Calculated properties

Ba₂Te₂SeS (P1), (001) biaxial strain, ε = +2.4% | PBEsol | calculated min. direct gap: 0.525 eV
SrAg₂S₂ (strontium silver sulfide) (I4₁/amd) | PBEsol | electron effective mass m*: 0.23 mₑ
MgSc2SeSTe2 (P1) | r2SCAN (remark: without LO-TO splitting) | highest optical phonon frequency at Γ: 329 cm-1
Zn4STe3 (P3m1) | PBEsol | electron effective mass m*: 0.12 mₑ
ZnSiO₃ ilmenite, -0.75% [11̄00] uniaxial strain | LDA | calculated min. direct gap: 4.147 eV
K₂MnCl₄Br₂ (I4/mmm), (001) biaxial strain, ε = -1.2% | r2SCAN | magnetic moment: 0.33 μB per atom
Pb₃Si₅Ge₈ (R3m), lattice fixed to that of Sn₃Si₅Ge₈ | r2SCAN+rVV10 | electronic density of states near the Fermi level (within about 0.4 eV): 0.130 states/eV per atom
NaPN₂ (Fd3̄m) | r2SCAN | calculated min. direct gap: 0.934 eV
Ca₂AuPd intermetallic (Fm3̄m) | PBEsol | lowest q = 0 optical phonon frequency ν_opt (minus sign if imaginary): 56.30 cm-1
Pb₂MgSnTe₄ (lead magnesium tin telluride) (P2/m) | PBEsol (remark: without LO-TO splitting) | highest optical phonon frequency at Γ: 166 cm-1
Zr₂PdSb₃ (zirconium palladium antimonide) (P4̄m2) | PBEsol | electronic density of states near the Fermi level (within about 0.2 eV): 0.543 states/eV per atom
VMoSi₄C₆ (P3m1) | r2SCAN+SOC | calculated VBM–CBM gap: 0.00 eV
MgBi₂HfO₆ (magnesium bismuth hafnium oxide) (R3), sheared by +1.5% between the [112̄0] and [0001] axes | HSE06 | lowest q = 0 optical phonon frequency ν_opt (minus sign if imaginary): 70.45 cm-1
HfRhSi₂ (hafnium rhodium silicide) (Pmn2₁) | HSE06 (remark: without LO-TO splitting) | highest optical phonon frequency at Γ: 414 cm-1
Ba₂In₂O₅ (barium indium oxide) (C2/m) | LDA (VWN) | calculated min. direct gap: 1.685 eV; vs measured: Ba2In2O5 (Ima2): optical gap = 2.94 eV (at an unstated temperature, by diffuse reflectance spectroscopy, on a polycrystal)
BeInAlTeSe₃ (P1), under 6 GPa pressure | r2SCAN+D3(BJ)-ATM | calculated min. direct gap: 2.021 eV
La₂Ag₂SiSn (P3m1) | optB88-vdW | electronic density of states near the Fermi level (within about 0.2 eV): 0.255 states/eV per atom
VCo₃Al₂ intermetallic (P4/mmm) | PBEsol (remark: without LO-TO splitting) | highest optical phonon frequency at Γ: 372 cm-1
In₂O₃ (indium oxide) (Pbcn), (001) biaxial strain, ε = +4.5% | LDA (VWN) | calculated VBM–CBM gap: 0.43 eV; vs measured: unstrained In2O3 (Ia-3): band gap = 2.89 eV
Sr₄Te₃ (strontium telluride) (R3̄m) | MS1 | average volume per atom: 42.1 A^3/atom
RbMoSeO₆ (P312), +1% [112̄0] uniaxial strain | PET-OMat-S (machine-learned potential) | average volume per atom: 16.5 A^3/atom
Cs₃AuI₂ (cesium gold iodide) (I4/mmm) | PBEsol | C13: 2.21 GPa | C33: 24.66 GPa | C44: 2.14 GPa | VRH Poisson's ratio: 0.302 | longitudinal wave velocity of the polycrystalline aggregate: 1.878 km/s | transverse elastic wave velocity in the polycrystal: 0.999 km/s
Hg₂Zn₃S₃Te₂ (R3m) | SG4 | heat of formation: -0.32 eV per atom
RbNaCdF6 (P312), +3% shear strain between [11-20] and [0001] | PBEsol | electronic density of states near the Fermi level (within about 0.2 eV): 1.216 states/eV per atom | strain energy: 0.518 meV per atom | shear component of the stress tensor: 0.290 GPa